DFT results

Crystal	Symmetry	experimental value	Method	Remark	Magnetic moment [μB/atom]
NiGaCrO4	#91	-	r²SCAN+U	-	0.0
Cu2InAlSeS3	#1	-	r²SCAN	-	0.0
Mg3Pt5	#65	-	r²SCAN	-	0.0
W23TcN48	#21	-	r²SCAN	-	0.0
Ti2VIn	P4/mmm	-	GGA-PBEsol	-	0.0
Ni2ZrGe	#14	-	r²SCAN	-	0.0
SmMn6Sn6	P6/mmm	SmMn6Sn6 (Immm): saturation moment per atom = 1 μB (2 K, magnetization isotherms)	r²SCAN	4f moments left out; the magnetic order is undecided	1.6
Ca16Al24Cr3SbO64	#82	-	r²SCAN	-	0.0